DFT results

1. CaGe3S4 (No. 6): HSE06 calculated largest energy gap near the Fermi level 1.091 eV, calculated occupied-unoccupied gap 1.091 eV
2. O4TaV (No. 12), neutral tantalum vacancy, 36-atom supercell: r2SCAN calculated largest energy gap near the Fermi level 1.710 eV, calculated occupied-unoccupied gap 0.000 eV
3. OsSi2 (No. 64): HSE06 calculated largest energy gap near the Fermi level 1.489 eV, calculated occupied-unoccupied gap 1.489 eV [observed: band gap = 1.4 eV (approximate, from intrinsic conduction, high-temperature resistivity)]
4. YVO4 (I41/amd), C substituting for O, 1 in 24: DSH calculated largest energy gap near the Fermi level 4.047 eV, calculated occupied-unoccupied gap 4.047 eV, net μ_spin per cell 2 μ_B, maximum site-projected spin moment 0.963 μ_B [observed: undoped YVO4 (I41/amd): band gap = 3.8 eV]
5. CdSeTe2Zn2 (No. 21): evGW@r2SCAN calculated largest energy gap near the Fermi level 0.776 eV, calculated occupied-unoccupied gap 0.776 eV
6. Al2Ga4N5P (No. 146): N12-SX calculated largest energy gap near the Fermi level 3.285 eV, calculated occupied-unoccupied gap 3.285 eV
7. RbTe (No. 55), strontium atom occupying a rubidium lattice site, 1/16 substitution: HSE06 (remark: doubtful: the cells may be in different spin or electronic states, so their differences needn't come from the stated change) calculated largest energy gap near the Fermi level 1.239 eV
8. Na3OPS3 (No. 36), selenium atom occupying a sulfur lattice site (5-fold site), Se doping level: 16.7%: PBE0-1/3 calculated largest energy gap near the Fermi level 5.076 eV, calculated occupied-unoccupied gap 5.076 eV
9. AgLaSeTe (No. 14), neutral tellurium-on-selenium antisite, 32-atom supercell: HSE06 calculated largest energy gap near the Fermi level 1.206 eV, calculated occupied-unoccupied gap 1.206 eV
10. Pb4SSnTe4 (No. 12), neutral tellurium vacancy (next to 3 Pb and 3 Sn), 30-atom supercell: HSE12 calculated largest energy gap near the Fermi level 0.708 eV, calculated occupied-unoccupied gap 0.708 eV
11. gahnite (Al2O4Zn): M06-SX calculated largest energy gap near the Fermi level 6.494 eV, calculated occupied-unoccupied gap 6.494 eV
12. Ga3Al4BN8 (Cm): DSH calculated largest energy gap near the Fermi level 4.949 eV, calculated occupied-unoccupied gap 4.949 eV
13. BiNO5Sr (No. 1), neutral oxygen vacancy (site 6 of 6), 32-atom supercell: r2SCAN+D3(BJ)-ATM calculated largest energy gap near the Fermi level 2.333 eV, calculated occupied-unoccupied gap 2.333 eV
14. Ag2Cs2HfSe4 (No. 21), neutral cesium vacancy, 36-atom supercell: HSE06 calculated largest energy gap near the Fermi level 2.691 eV, calculated occupied-unoccupied gap 0.000 eV
15. Cl3KMn (No. 140): HSE06 calculated largest energy gap near the Fermi level 5.486 eV, calculated occupied-unoccupied gap 5.486 eV, maximum site-projected spin moment 4.592 μ_B [observed: Cl3KMn (orthorhombic, Pnma): ordered moment = 3.78 μB (for Mn, 1.4 K)]
16. beta-O3Te, zirconium atom occupying a tellurium lattice site, 1/8 substitution: r2SCAN calculated largest energy gap near the Fermi level 1.960 eV, calculated occupied-unoccupied gap 0.000 eV [observed: undoped O3Te (VF3-type rhombohedral (phase I, beta-O3Te), R-3c): band gap = 3.25 eV (powder)]
17. S3Ti (No. 11), calcium atom occupying a titanium lattice site, 1/8 substitution: TPSSh calculated largest energy gap near the Fermi level 0.608 eV, calculated occupied-unoccupied gap 0.608 eV [observed: undoped S3Ti (P21/m): band gap = 1.3 eV]
18. TiSi6C7 (Imm2), Ge substituting for C (site 4 of 4), 2.86% Ge: HISS (remark: doubtful: the cell isn't fully relaxed) calculated largest energy gap near the Fermi level 2.110 eV, calculated occupied-unoccupied gap 2.110 eV
19. tetragonal BaO3Ti, magnesium atom occupying a titanium lattice site, Mg doping level: 25%: TPSS calculated largest energy gap near the Fermi level 2.601 eV, calculated occupied-unoccupied gap 0.000 eV [observed: undoped BaO3Ti (P4mm): band gap = 3.1 eV (single crystal)]
20. HNaS (No. 160): HSE06 calculated largest energy gap near the Fermi level 4.437 eV, calculated occupied-unoccupied gap 4.437 eV
21. HP3-S2Si, indium atom occupying a silicon lattice site, 1/16 substitution: HSE06 (remark: doubtful: the k-mesh, or the interpolation on it, may be too coarse) calculated largest energy gap near the Fermi level 3.839 eV
22. RhSbSe4, nanosheet: HSE06 calculated largest energy gap near the Fermi level 1.231 eV, calculated occupied-unoccupied gap 1.231 eV
23. CaO6V2 (No. 12), gallium atom occupying a vanadium lattice site, 1/6 substitution: PBEsol+U calculated largest energy gap near the Fermi level 2.058 eV, calculated occupied-unoccupied gap 0.256 eV
24. K2ZnGe2O6 (C2221), Hg substituting for Zn, 1 in 4: r2SCAN calculated largest energy gap near the Fermi level 3.038 eV, calculated occupied-unoccupied gap 3.038 eV
25. KNaLaTaO5 (P4/nmm), Ti substituting for Ta, 1 in 4: HSE06 calculated largest energy gap near the Fermi level 3.860 eV, calculated occupied-unoccupied gap 0.919 eV, net μ_spin per cell 1 μ_B, maximum site-projected spin moment 0.246 μ_B
26. tolovkite (IrSSb): AM05 calculated largest energy gap near the Fermi level 1.418 eV, calculated occupied-unoccupied gap 1.418 eV
27. Ba4NO5Sr2 (No. 1), intermediate pair configuration: B3LYP (remark: doubtful) calculated largest energy gap near the Fermi level 1.879 eV
28. geikielite (MgTiO3) (R-3), In substituting for Mg, 1 in 8: PBEsol calculated largest energy gap near the Fermi level 3.488 eV, calculated occupied-unoccupied gap 0.000 eV [observed: undoped MgTiO3 (R-3): band gap = 3.7 eV (298 K)]
29. K3NiO2 (P41212), Co substituting for Ni, 1 in 4: HSE06 calculated largest energy gap near the Fermi level 2.643 eV, calculated occupied-unoccupied gap 2.643 eV, net μ_spin per cell 5 μ_B, maximum site-projected spin moment 1.867 μ_B
30. Ba2O5W (No. 62), phosphorus atom occupying an oxygen lattice site (site 3 of 4), 1/20 substitution: HSE06 (remark: doubtful: a missing or small moment may come from starting with too little spin, or none) calculated largest energy gap near the Fermi level 1.484 eV, net μ_spin per cell 0.000 μ_B, maximum site-projected spin moment 0.000 μ_B [observed: undoped Ba2O5W (Pnma): band gap = 3.9 eV (powder, UV-vis diffuse reflectance)]
31. ordered GaTe0.25Se0.75 (No. 31), sulfur atom occupying a tellurium lattice site, 1/4 substitution: PBEsol+D3 calculated largest energy gap near the Fermi level 0.773 eV, calculated occupied-unoccupied gap 0.773 eV
32. WZ AsIn: HSE06 calculated largest energy gap near the Fermi level 0.521 eV, calculated occupied-unoccupied gap 0.521 eV [observed: AsIn (wurtzite, P63mc): band gap = 0.44 eV (nanostructure, 300 K, polarized photocurrent spectroscopy)]